Calculated properties

KLiMg11O10F4 (space group P-3m1)
functional: DFT (r2SCAN)
V/N: 10.4 A^3/atom

BiGaHf2O16PbTi3 (space group P-1)
functional: r2SCAN+rVV10
V/N: 11.0 A^3/atom

Na3ScIr2Te6 (sodium scandium iridium telluride) (space group C2/m)
functional: r2SCAN+rVV10
V/N: 26.1 A^3/atom

Sc3Nb2Si3 (scandium niobium silicide) (space group P63/mcm)
functional: DFT-PBEsol
V/N: 17.5 A^3/atom

As7Ni7RhSSe8 (space group P1)
functional: OFR2
V/N: 16.4 A^3/atom

CdP2S2Ta2V (space group R-3m), without spin polarization
functional: DFT (r2SCAN)
V/N: 17.7 A^3/atom

Rh2CoSi (rhodium cobalt silicide) (space group Fm-3m)
functional: DFT (r2SCAN)
V/N: 12.6 A^3/atom

Li24CuZn7P4 (lithium copper zinc phosphide) (space group P3m1)
functional: DFT (r2SCAN)
V/N: 13.9 A^3/atom

PaN (space group Fm-3m)
functional: DFT (r2SCAN)
V/N: 15.1 A^3/atom

orthorhombic LGSe
functional: r2SCAN+rVV10
V/N: 23.1 A^3/atom
experimental value: volume 22.98 Å³/atom (diffraction)

Co2CrAl (space group Fm-3m)
functional: DFT (r2SCAN)
V/N: 11.4 A^3/atom

Se2Te (space group C2)
functional: DFT (r2SCAN)
V/N: 31.1 A^3/atom

AcCu7In6O14 (actinium copper indium oxide) (space group R-3)
functional: hybrid DFT (HSE06)
V/N: 14.5 A^3/atom

O8Si3Zn2 (space group P4332)
functional: DFT (r2SCAN)
V/N: 9.5 A^3/atom

CsRb(SH)(SeH) (space group P21/m)
functional: r2SCAN+rVV10
V/N: 29.1 A^3/atom

Lu2UTiO8 (lutetium uranium titanium oxide) (space group I-4)
functional: hybrid DFT (HSE06)
V/N: 11.9 A^3/atom